{"formula": "K4Nb6O17", "sg": "Pna2_1, no. 33", "xc": "DFT (r2SCAN)", "remark": "the highest of several in any direction", "zone-center LO phonon frequency [cm⁻¹]": 937}
{"formula": "mullite-type Bi2Fe4O9", "xc": "DFT (PBEsol)", "heat of formation [eV/atom]": -1.25}
{"formula": "K4Ge(P2S6)2", "sg": "C2/c, no. 15", "xc": "DFT (r2SCAN)", "V/N [Å^3/atom]": 26.8, "expt.": "volume 25.91 Å³/atom (293 K, diffraction)"}
{"formula": "hexagonal perovskite Ba5Nb4O15", "xc": "AM05", "length of lattice vector a [Å]": 5.778, "lattice parameter c [Å]": 11.775, "expt.": "a = 5.79, c = 11.75 Å (Ba5Ta4O15 type)"}
{"formula": "B1 CsH", "xc": "rVV10", "calculated band gap Eg [eV]": 2.06, "expt.": "band gap 4.4 eV (at zero pressure)"}
{"formula": "CsNbB2O6", "sg": "Pmn2_1, no. 31", "xc": "vdW-DF-cx", "calculated band gap Eg [eV]": 3.24}
{"formula": "MnP-type IrSi", "xc": "LAK", "remark": "in its own antiferromagnetic order", "magnetic moment [μB/atom]": 0.00}
{"formula": "CaNb2O6", "sg": "Pbcn", "xc": "HSEsol", "length of lattice vector a [Å]": 14.889, "b lattice parameter [Å]": 5.722, "lattice parameter c [Å]": 5.166, "expt.": "a = 14.94, b = 5.73, c = 5.22 Å (single crystal, single-crystal X-ray photographs, on the paper's own axes)"}
{"formula": "Zn2MoO4(SeO3)", "sg": "P2_1, no. 4", "xc": "revPBE+D3", "remark": "D3 may have made this false", "V/N [Å^3/atom]": 14.0, "expt.": "volume 13.87 Å³/atom (293 K, diffraction)"}
{"formula": "half-Heusler GdPdBi", "xc": "PBE0", "m_spin(Gd) [Bohr magnetons]": 7.07}
{"formula": "YNiSi3", "sg": "Cmmm, no. 65", "xc": "DFT (PBE)", "length of lattice vector a [Å]": 3.940, "b lattice parameter [Å]": 21.041, "lattice parameter c [Å]": 3.964, "expt.": "a = 3.93, b = 21.021, c = 3.96 Å (single crystal, single-crystal X-ray diffraction, on the paper's own axes)"}
{"formula": "BaNd2CuO5", "sg": "P4/mbm", "xc": "BLYP", "electronic part of the relative permittivity (εel)": 5.43}
{"formula": "marcasite-type OsSb2", "xc": "r2SCAN+D4", "length of lattice vector a [Å]": 5.953, "b lattice parameter [Å]": 6.705, "lattice parameter c [Å]": 3.228, "expt.": "a = 5.912, c = 3.196 Å (on the paper's own axes)"}
{"formula": "fcc Ca", "xc": "HSE06+D3", "K0 [GPa]": 18, "expt.": "bulk modulus 18.3 GPa (fcc)"}
{"formula": "LiBa4Ga5Se12", "sg": "P-421c", "case": "on the r2SCAN+rVV10 structure", "xc": "PBE0", "calculated band gap Eg [eV]": 3.60}
{"formula": "K3YF6", "sg": "P21/c", "xc": "BLYP", "heat of formation [eV/atom]": -3.48}